DFT results

According to AM05, NiAuAg2 (R3m) (remark: doubtful: it includes the strain energy of another functional's geometry) has an E_f of 0.11 eV/atom.

At the HSE level, PdGaAl (F-43m) shows a min. optical phonon freq. at Γ (imag. as negative) of 176.5 cm^-1.

At the GGA-PBEsol level, Ti2Ge (I4/mmm) shows an E_f of -0.55 eV/atom.

At the PET-OMAD-S (machine-learned potential) level, AlGa3N2As2 (Cmm2) shows a min. optical phonon freq. at Γ (imag. as negative) of 101.0 cm^-1.

According to r2SCAN+D3(BJ), NaH2N (P-421m) ((001)-plane biaxial strain: -1.5%) has a volume per atom of 9.2 A^3/atom. In experiments on unstrained NaH2N (Fddd), the volume is 11.79 Å³/atom (diffraction).

At the TM level, TiRu2RhAl2 (Cmmm) (+2.4% uniaxial strain along [010], other dimensions held) shows a calculated band gap Eg of 0.00 eV.

At the HSE level, Co3Ta (Fmmm) (remark: doubtful) shows a volume per atom of 12.8 A^3/atom. When Co3Ta (Pm-3m) is measured, the volume is 12.36 Å³/atom (diffraction).

At the r²SCAN level, YAlF6 (Fm-3m) (+3% biaxial strain in the (001) plane) shows a min. optical phonon freq. at Γ (imag. as negative) of 62.84 cm^-1, an average electronic part of the relative permittivity of 1.873, a polarization-averaged long-wavelength refractive index of 1.369 and an extraordinary minus ordinary refractive index of -0.003.

At the PET-MAD-S 1.6 (machine-learned potential) level, Rh3Sc2Mg2 (R-3m) shows a min. optical phonon freq. at Γ (imag. as negative) of 94.59 cm^-1.

At the HSE12 level, Sc2CuLiTe4 (I-42m) shows a min. optical phonon freq. at Γ (imag. as negative) of 45.26 cm^-1.

At the GGA-PBEsol level, ZnNiPtCd (I-4m2) shows a θD from elastic constants of 264.2 K.

According to HSE03, In3Ti4 (P6/mmm) (remark: without LO-TO splitting) has a highest phonon wavenumber at q = 0 (without LO–TO splitting) of 275 cm^-1.

At the r²SCAN level, Hf4Sr3BaO12 (P4/mmm) (in the BaSr3Ti4O12 lattice) (remark: without LO-TO splitting) shows a highest phonon wavenumber at q = 0 (without LO–TO splitting) of 1014 cm^-1.

According to GGA-PBEsol, Cu2YLa (Fm-3m) (remark: doubtful) has an average vF of 3.466 10⁵ m/s.

At the GGA-PBEsol level, bct Si (I4/mmm) (at p = 6 GPa) shows a min. optical phonon freq. at Γ (imag. as negative) of 108.6 cm^-1.

At the LDA level, Ti2B (R-3m) shows a min. optical phonon freq. at Γ (imag. as negative) of 259.8 cm^-1.